Calculated properties

Measurements on MgZn2O3 (alloy, P63mc) find a band gap of 3.99 eV (film, optical transmission). At the B1WC level, the magnesium zinc oxide MgZn2O3 (I4/mmm) (under biaxial strain of -1.6% in the (001) plane) shows a calculated bandgap of 3.04 eV. At the LC-ωPBE level, the lithium barium iodide Li2BaI4 (C2/m) shows a calculated bandgap of 9.87 eV. At the optB86b-vdW level, Ta2Co3Cu (R-3m) (+6.75% shear strain between [0001] and [1-100]) shows a calculated bandgap of 0.00 eV. According to PBEsol, BaAg2GeSSe3 (P1) (under uniaxial strain of +2% in the [100] direction, other dimensions fixed) (remark: doubtful: the gap is so narrow that the bands may be crossed or inverted) has a calculated bandgap of 0.12 eV. According to HSE06, the barium hafnium zirconium oxide Ba3HfZr2O9 (P-3m1) (shear strain of +3.38% between the [0001] and [11-20] directions) has a calculated bandgap of 4.72 eV. At the evGW@r2SCAN level, In2SeS (P2/m) shows a calculated bandgap of 2.41 eV. According to LDA, intermetallic ZrIrAgAl (F-43m) has a calculated bandgap of 0.00 eV. At the HSE06 level, the yttrium zirconium arsenide YZrAs (P4/nmm) shows a calculated bandgap of 0.00 eV. At the HISS+SOC level, LaPtNiGa (R3m) shows a calculated bandgap of 0.00 eV. According to PBEsol+SOC, intermetallic MnIr3 (P2/m) has a calculated bandgap of 0.00 eV. According to TASK, ScSbSe3 (P21/m) (+1% uniaxial strain parallel to [100]) has a calculated bandgap of 1.17 eV. At the HSE06 level, SrCaRh4Sn4 (Cmmm) shows a calculated bandgap of 0.00 eV. At the DD-r2SCANH level, the cadmium mercury zinc sulfide CdHgZnS3 (Cm) shows a calculated bandgap of 2.00 eV. According to HISS, Mg4TeSe3 (Pm-3m) (under biaxial strain of -2% in the (111) plane) has a calculated bandgap of 2.36 eV. According to HISS, the sodium cesium niobium oxide Na2CsNbO4 (I-42m) ((001)-plane biaxial strain: -3%, cell clamped out of plane) has a calculated bandgap of 6.39 eV. According to revPBE0, MgCdSTe (Pmm2) (-1.5% biaxial strain in the (001) plane) has a calculated bandgap of 2.57 eV.